formula, symmetry, case, method, result, experimental value
Na3La3Mo20S46, P1, compare: mixture, GGA-PBEsol, GGA-PBEsol atomic volume 19.05 A^3/atom; E_form at the PBEsol level -1.089 eV per atom, -
Cs2Ce(PO4)2, "P-3m1, trigonal", compare: mixture, GGA-PBEsol, GGA-PBEsol atomic volume 20.12 A^3/atom; E_form at the PBEsol level -2.635 eV per atom, -
LaNiSb, P63/mmc, compare: mixture, GGA-PBEsol, GGA-PBEsol atomic volume 22.95 A^3/atom; E_form at the PBEsol level -0.882 eV per atom, -
KCN, "R3m, rhombohedral", compare: mixture, GGA-PBEsol, GGA-PBEsol atomic volume 18.89 A^3/atom; E_form at the PBEsol level -0.184 eV per atom, KCN (Fm-3m): formation enthalpy -113 kJ/mol (298 K)
Na4SrSI4, Pmmn, compare: mixture, GGA-PBEsol, GGA-PBEsol atomic volume 31.27 A^3/atom; E_form at the PBEsol level -1.413 eV per atom, -
La2SeS2, "P-3m1, trigonal", compare: structure, GGA-PBEsol, GGA-PBEsol atomic volume 26.89 A^3/atom; E_form at the PBEsol level -2.150 eV per atom, -
TiWC2 (titanium tungsten carbide), "P6_3/mmc, hexagonal", compare: mixture, GGA-PBEsol, GGA-PBEsol atomic volume 9.94 A^3/atom; E_form at the PBEsol level -0.601 eV per atom, -
NaOs2P2 (sodium osmium phosphide), "I4/mmm, tetragonal", compare: mixture, GGA-PBEsol, GGA-PBEsol atomic volume 15.44 A^3/atom; E_form at the PBEsol level -0.344 eV per atom, -
PaNi2B2C, "I4/mmm, tetragonal", compare: mixture, GGA-PBEsol, GGA-PBEsol atomic volume 10.64 A^3/atom; E_form at the PBEsol level -0.538 eV per atom, -
TiNiSi (titanium nickel silicide), "P-62m, hexagonal", compare: structure, GGA-PBEsol, GGA-PBEsol atomic volume 12.79 A^3/atom; E_form at the PBEsol level -0.872 eV per atom; maximum local magnetic moment (PBEsol) 0.00 Bohr magnetons, TiNiSi (Pnma): volume 13.19 Å³/atom (diffraction)
Hf9Se, P-6m2, compare: mixture, GGA-PBEsol, GGA-PBEsol atomic volume 21.24 A^3/atom; E_form at the PBEsol level -0.220 eV per atom, -
Ba3CeNiO6 (barium cerium nickel oxide), "R-3c, rhombohedral", compare: mixture, GGA-PBEsol, GGA-PBEsol atomic volume 15.76 A^3/atom; E_form at the PBEsol level -2.566 eV per atom; maximum local magnetic moment (PBEsol) 1.45 Bohr magnetons, -